According to optB88-vdW, Ir$_{2}$CuZn (P4mm) (-0.75% uniaxial strain along [100]) has a calculated energy band gap of 0.00 eV.

According to PET-OMat-S (machine-learned potential), CaPdAu (Imma) has a lowest Γ-point phonon frequency excluding acoustic modes (imaginary reported as negative) of 53.85 cm⁻¹.

At the PBEsol level, BiSbSe3 (P21/m) shows an E$_{f}$ of -0.28 eV atom⁻¹.

At the PBEsol level, Al2B3N5 (Imm2) (at 6 GPa) shows a lowest Γ-point phonon frequency excluding acoustic modes (imaginary reported as negative) of 244.8 cm⁻¹, an isotropic average of the lattice thermal conductivity tensor at 300 K of 121.1 W/mK and a κ$_{l}$,avg (300 K, no isotope scattering) of 125.8 W/mK.

According to r²SCAN, CaCu$_{4}$P$_{2}$ (R$\bar{3}$m) (-0.5% biaxial strain in the (0001) plane) (remark: without LO-TO splitting) has a maximum zone-center phonon frequency (no LO-TO splitting) of 287 cm⁻¹.

According to PET-OMAD-S (machine-learned potential), Y$_{2}$ZnAl (Amm2) has a volume per atom of 23.3 Å^3/atom.

At the r²SCAN level, GaSn$_{3}$C$_{3}$N (Pm) (remark: doubtful) shows a mean electronic dielectric constant ε$_{∞}$ of 8.511 and a static refractive index n(0) averaged over directions of 2.917.

At the rVV10 level, Ti$_{4}$N$_{4}$At$_{3}$Br (Fmm2) shows a G$_{H}$ of 27.65 GPa, a Hill-averaged Young's modulus of 69.25 GPa and a polycrystalline Poisson's ratio ν (Hill average) of 0.252.

According to r²SCAN, W$_{2}$RuPt (P4/mmm) has a volume per atom of 15.0 Å^3/atom.

At the evGW0@r2SCAN level, Cu$_{3}$TaS$_{3}$Se (R3m) shows a calculated energy band gap of 2.86 eV.

At the r²SCAN level, Ca2O6RuSc (Fm-3m) (remark: not the ground state; without LO-TO splitting) shows a maximum zone-center phonon frequency (no LO-TO splitting) of 877 cm⁻¹.

According to PBEsol, SrMg$_{2}$Se$_{3}$ (Immm) has an E$_{f}$ of -1.47 eV atom⁻¹.

At the PBEsol level, B19 WIr (-1.5% biaxial strain in the (010) plane) (remark: without LO-TO splitting) shows a maximum zone-center phonon frequency (no LO-TO splitting) of 204 cm⁻¹.

According to LDA, CaO$_{2}$ (C2/c) has an E$_{f}$ of -2.41 eV atom⁻¹. In experiments on CaO2 (CaC2 type, I4/mmm), the formation enthalpy is -2.277 eV/atom (298 K).

At the BEEF-vdW level, CaAg$_{3}$Si$_{2}$ (P6/mmm) shows a calculated energy band gap of 0.00 eV.

At the HSE06+D3 level, CdI2-type SiS$_{2}$ (P$\bar{3}$m1) (+3% biaxial strain in the (0001) plane) shows a lattice strain perpendicular to the (0001) planes of -1.255 %.

At the r2SCAN+rVV10 level, HfSiO4 (I41/amd) (+1% uniaxial strain along [001]) shows a calculated energy band gap of 6.00 eV. Experimentally, unstrained HfSiO4 (amorphous) has a band gap of 6.0 eV.

According to HSE06, AlSiS$_{3}$ (P$\bar{3}$1m) has a highest Γ-point phonon frequency of the simulation cell of 520.3 cm⁻¹.

At the HSE06 level, V$_{3}$CN$_{2}$ (Amm2) (on the lattice of Ta3CN2) shows a calculated energy band gap of 0.00 eV.

At the PBEsol level, GaPO4 (C2221) shows a mean electronic dielectric constant ε$_{∞}$ of 2.572 and a static refractive index n(0) averaged over directions of 1.604. When GaPO4 (P3121) is measured, the electronic permittivity is 2.57 (optical). When GaPO4 (cristobalite type) is measured, the refractive index is 1.56 (at 589 nm).

According to PBEsol, AlAsO4 (I41/amd) has an electron band mass of 0.32 m_0.

According to r²SCAN, MgSn$_{2}$ZnTe$_{4}$ (C2/m) has a mean Mg-site bond distance (CN = 6) of 2.991 Å.

At the r²SCAN level, hexagonal CdSe (at 4 GPa) shows a volume per atom of 27.1 Å^3/atom. In the lab, CdSe (P63mc) at ambient pressure shows a volume of 28.05 Å³/atom (diffraction).

At the r²SCAN level, MgAl2O4 spinel (Fd-3m) (-2% biaxial strain in the (110) plane) shows a strain energy E$_{s}$ of 10.53 meV per atom and an avg. in-plane stress (+ = tension) of -8.746 GPa.

According to LDA, LaSc$_{2}$Al$_{3}$ (P4/mmm) has an E$_{f}$ of -0.44 eV atom⁻¹.

According to r²SCAN, Cr$_{7}$Ge (Pm$\bar{3}$) (-0.5% biaxial strain in the (001) plane) has a density of states within about 0.2 eV of the Fermi energy of 0.762 states/eV per atom, a strain energy E$_{s}$ of 1.009 meV per atom and an avg. in-plane stress (+ = tension) of -2.847 GPa.

According to LDA, CsNaAuBi (Ama2) has an electron band mass of 0.20 m_0.

According to PBEsol, Ag$_{2}$P$_{2}$O$_{7}$ (C2/m) (+2.25% shear strain between [001] and [010]) has a lowest Γ-point phonon frequency excluding acoustic modes (imaginary reported as negative) of 50.23 cm⁻¹.

According to PBEsol, CoFe$_{3}$Cu (P2/m) has a calculated energy band gap of 0.00 eV.

According to HSE06+D3(BJ), Mo$_{2}$O$_{2}$BrCl$_{7}$ (P1) has a calculated energy band gap of 1.93 eV.

At the r²SCAN level, SrTlClBr2 (P21/m) shows a hole conductivity effective mass (directional harmonic mean) of 1.922 m_0 and a highest Γ-point phonon frequency of the simulation cell of 186.1 cm⁻¹.

According to MACE-MPA-0 (machine-learned potential), IrCu$_{3}$ (P$\bar{6}$m2) has an incompressibility of 169 GPa.